DFT results

Cu3P in P63/mmc by DFT (PBEsol) → calculated band gap Eg 0.00 eV
chalcopyrite zinc germanium arsenide in I-42d by HISS → calculated band gap Eg 1.50 eV; vs measured: band gap 1.15 eV
Cu1 P1 S2 Tl2 in I-4m2 by WC → calculated band gap Eg 0.00 eV
Al1 Au2 in Cmc2_1 by LAK → calculated band gap Eg 0.00 eV; vs measured: Al1 Au2 (phase not stated): band gap 0 eV (metallic, no gap)
Cr1 Mo1 W1 in Fmm2 by rev-vdW-DF2 → calculated band gap Eg 0.00 eV
Al3 P2 Sb1 in P3m1 by mBEEF → calculated band gap Eg 0.79 eV
hexagonal zirconium ruthenium phosphide by rMS-RPBEl → calculated band gap Eg 0.00 eV; vs measured: band gap 0 eV (a metal, no gap)
Mo3S5Se in R3, on the lattice of Zr3S5Se by r2SCAN+rVV10 → calculated band gap Eg 0.48 eV
AlLaZnIn2 in I-4m2, on the lattice of MgLaZnIn2 by HISS+SOC → calculated band gap Eg 0.00 eV
γ-germanium(IV) nitride, at 2.5 GPa by DFT (LDA) → calculated band gap Eg 2.13 eV
ordered BeS0.5Se0.5 in P-4m2 by DFT (PBEsol) → calculated band gap Eg 2.29 eV
BiAsTe2S in P2/m, on the lattice of BiSbTe2S by rVV10 (remark: doubtful: the gap is so narrow that the bands may be crossed or inverted) → calculated band gap Eg 0.06 eV
SrMgO2 in P4/nmm by vdW-DF3-opt2 → calculated band gap Eg 3.21 eV
Hf2ZrSSe5 in Cm, +1% biaxial strain in the (001) plane by DFT (LDA) → calculated band gap Eg 0.45 eV
Ir1 Ti2 in I4/mcm by GAM → calculated band gap Eg 0.00 eV
IrNi in Pm-3m by HSE12 → calculated band gap Eg 0.00 eV
ordered ZnSn0.5Si0.5O3 in R3 by hybrid DFT (HSE06) → calculated band gap Eg 4.32 eV
Mn1 Rh1 Te1 in F-43m by DFT (LDA) → calculated band gap Eg 0.00 eV
ordered In0.75Al0.25P0.25As0.75 in Pmm2, at 4 GPa by hybrid DFT (HSE06) → calculated band gap Eg 1.37 eV
cinnabar-type mercuric selenide by DFT (r2SCAN) → calculated band gap Eg 1.12 eV; vs measured: HgSe (F-43m): band gap 0.0 eV (zero-gap material)
As1 Au2 In1 Te4 in P1 by sX-LDA → calculated band gap Eg 0.63 eV
Fr1 La1 O2 in P6_3/mmc, on the lattice of FrYO2 by HSE03+SOC → calculated band gap Eg 3.70 eV
ordered Zr0.5Ti0.5Ta5 in C2/m by rev-vdW-DF2 → calculated band gap Eg 0.00 eV
Ge1 N2 Na2 in I4/mmm, -1.5% biaxial strain in the (100) plane by HSEsol → calculated band gap Eg 1.39 eV
Ga2 Y1 Zn2 in I4/mmm by DFT (LDA) → calculated band gap Eg 0.00 eV
La2Cu in P-3m1 by hybrid DFT (HSE06) → calculated band gap Eg 0.00 eV
Pb2 Se6 Sn3 Zn1 in C2/m by hybrid DFT (HSE06) → calculated band gap Eg 0.70 eV
Pb1 Se4 Zn3 in P-43m by optB88-vdW → calculated band gap Eg 0.15 eV
Mg2GeO4 in Imma, on the lattice of Mg2ZrO4 by DFT (r2SCAN) → calculated band gap Eg 2.82 eV; vs measured: Mg2GeO4 (spinel, Fd-3m): optical gap 5.1 eV (film, spectroscopic ellipsometry)
beta-gallia in C2/m by B3PW91 → calculated band gap Eg 4.41 eV; vs measured: band gap 4.9 eV (bulk)
Co1 Cu1 Ni1 Sn2 in P3m1 by HSE12s+SOC (remark: doubtful: the cell isn't fully relaxed) → calculated band gap Eg 0.00 eV
ordered Sc0.5Al0.5N in P2/m by hybrid DFT (HSE06) → calculated band gap Eg 1.90 eV